Computed values

hexagonal YSi2 in P6/mmm
functional: DFT-LDA
heat of formation: -0.6 eV per atom

orthorhombic MnPBr in Pca2_1, FM ordering
functional: DFT-LDA
remark: doubtful
heat of formation: -0.3 eV per atom

tetragonal NiF2 in P4_2/mnm, same cell size and shape as MnF2
functional: DFT (PBE)
isotropic shear modulus μ (Hill approximation): 27.44 GPa
Young's modulus (Voigt–Reuss–Hill average): 65.87 GPa
maximum local spin moment: 1.690 μ_B
VRH Poisson's ratio: 0.200
longitudinal sound velocity v_l (polycrystalline): 4.314 km s⁻¹
experimental value: unstrained NiF2 (rutile, P42/mnm): shear modulus 45.9 GPa (300 K, Hill average from single-crystal elastic constants, ultrasonic pulse), ordered moment 2 μB (for Ni), Poisson's ratio 0.331 (300 K, Hill average from single-crystal elastic constants, ultrasonic pulse), longitudinal speed of sound 6.147 km/s (300 K, isotropic Hill average from single-crystal elastic constants, ultrasonic pulse)

tetragonal TaTiN2 in P4/mmm, under biaxial strain of +0.8% in the (001) plane
functional: DFT-LDA
lowest optical-branch frequency at the BZ center (negative for an imaginary mode): 158.1 cm⁻¹

monoclinic CoPtPdNi in Pm, under biaxial strain of -0.5% in the (001) plane
functional: PET-OMat-S (machine-learned potential)
volume per atom: 13 Å^3/atom

α-MnAs
functional: LAK
net spin moment: 1.8 μB/atom
experimental value: saturation moment per atom 1.7 μB (NiAs type)

rhombohedral Ag in R-3m, under uniaxial strain of +1.5% in the [1-100] direction
functional: r2SCAN meta-GGA
c-axis lattice parameter: 21.50 Å
calculated density: 10.29 g/cm3
average nearest-neighbor distance ⟨d_NN⟩: 2.870 Å
d_min(Ag–first shell): 2.870 Å
maximum distance from Ag to its first-shell neighbors: 2.922 Å
average lateral strain: -0.516 %
experimental value: unstrained Ag (phase not stated): density 10.5 g/cm³ (293 K, cubic)

rhombohedral Fe3TeO6 in R3
functional: r2SCAN meta-GGA
DOS within ~0.2 eV of E_F: 0.494 states/eV per atom
spin polarization around the Fermi energy: -10.96 %
maximum local spin moment: 3.902 μ_B

tetragonal CdHgSTe in P4/mmm
functional: DFT (PBEsol)
cell length a: 4.044 Å
c-axis lattice parameter: 5.841 Å
calculated density: 8.218 g/cm3
average nearest-neighbor distance ⟨d_NN⟩: 2.859 Å
d_min(Hg–first shell): 2.859 Å
maximum distance from Hg to its first-shell neighbors: 2.921 Å

monoclinic Pt3PdGeSi3 in Pm, under uniaxial strain of +1% in the [100] direction
functional: DFT-LDA
volume per atom: 15 Å^3/atom

orthorhombic FeCo2Sn3 in Cmmm, under uniaxial strain of -1% in the [100] direction
functional: DFT (PBEsol)
calculated electronic band gap: 0.0 eV

cubic HfRh3 in Pm-3m, pressurized to 12 GPa
functional: SCAN
volume per atom: 14 Å^3/atom
experimental value: HfRh3 (Pm-3m) at ambient pressure: volume 14.96 Å³/atom (diffraction)

alpha′-CoFe
functional: DFT (PBEsol)
remark: without LO-TO splitting
top zone-centre optical mode: 249 cm⁻¹

Heusler VNi2Sn in Fm-3m
functional: WC
remark: doubtful: it includes the strain energy of another functional's geometry
heat of formation: -0.2 eV per atom

Cd2SSe in R3m, +1.5% biaxial strain in the (0001) plane, other dimensions held
functional: vdW-DF
electron effective mass: 0.07 m₀

tetragonal Ti2Co3Al3 in P-4m2, under biaxial strain of +0.75% in the (001) plane
functional: DFT (PBE)
cell length a: 3.721 Å
c-axis lattice parameter: 7.747 Å
calculated density: 5.471 g/cm3
average nearest-neighbor distance ⟨d_NN⟩: 2.630 Å
d_min(Ti–first shell): 2.626 Å
maximum distance from Ti to its first-shell neighbors: 2.746 Å

HfTi3O8 in I4/mmm
functional: DFT (PBE)
calculated electronic band gap: 1.3 eV

hexagonal CaHgSnSe3 in P-6
functional: DFT (PBE)
directional harmonic mean hole mass ⟨1/m_h*⟩⁻¹: 0.754 m₀

orthorhombic Ti2TaCo6Al3 in Pmm2, under biaxial strain of +0.5% in the (001) plane
functional: DFT (PBEsol)
volume per atom: 12 Å^3/atom

tetragonal Mo2ZrCN2 in I4/mmm
functional: DFT (PBEsol)
heat of formation: -0.6 eV per atom

trigonal TiSnS4 in P3m1
functional: GW (G0W0@PBE)
calculated direct band gap: 1.601 eV

Bi-I
functional: DFT (PBE)
isotropic shear modulus μ (Hill approximation): 10.83 GPa
Young's modulus (Voigt–Reuss–Hill average): 28.97 GPa
elastic stiffness c11: 66.01 GPa
elastic stiffness c12: 24.78 GPa
elastic stiffness c13: 20.01 GPa
elastic stiffness c33: 29.64 GPa
experimental value: shear modulus 12.4 GPa (rhombohedral), Young's modulus 32 GPa (rhombohedral), C11 62.3 GPa (trigonal, single crystal, 298 K), C12 24.9 GPa (single crystal, 295 K), C13 24.5 GPa (single crystal, 301 K, adiabatic), C33 38.1 GPa (single crystal, 301 K, adiabatic)

monoclinic NbMo3S7Se in Pm, under biaxial strain of -1.5% in the (001) plane
functional: GFN1-xTB (tight binding)
remark: doubtful: it relaxed to a cell whose proportions differ from the given one's by over 8%
volume per atom: 17 Å^3/atom

rhombohedral Pb3AsPO8 in R3m, pressurized to 4 GPa
functional: DFT-LDA
relative volume change: -3.653 %

orthorhombic RuRhCo2 in Cmmm, under biaxial strain of +0.8% in the (001) plane
functional: DFT (PBEsol)
cell length a: 5.212 Å
lattice parameter b: 7.152 Å
c-axis lattice parameter: 2.563 Å
calculated density: 11.19 g/cm3
average nearest-neighbor distance ⟨d_NN⟩: 2.557 Å
d_min(Co–first shell): 2.557 Å

orthorhombic CuSn4 in Ccce
functional: vdW-DF
volume per atom: 27 Å^3/atom

chalcopyrite ZnGeP2 in I-42d, -2% biaxial strain in the (001) plane
functional: DFT (PBE)
remark: doubtful
electron effective mass: 0.36 m₀

cubic Li2CdPb in Fm-3m
functional: DFT (PBEsol)
elastic stiffness c44: 35.76 GPa
VRH Poisson's ratio: 0.282

monoclinic Ta2NbN3 in Cm, under biaxial strain of -2% in the (001) plane
functional: DFT (PBEsol)
calculated electronic band gap: 0.0 eV

monoclinic Li4GeCO6 in C2, pressurized to 4 GPa
functional: HSE06@PBE
calculated electronic band gap: 6.4 eV

trigonal Pd2In2Bi in P3m1
functional: PET-OMat-S (machine-learned potential)
volume per atom: 22 Å^3/atom

rhombohedral YTaAg2Cu8 in R3m, under biaxial strain of -2% in the (0001) plane
functional: r2SCAN meta-GGA
volume per atom: 14 Å^3/atom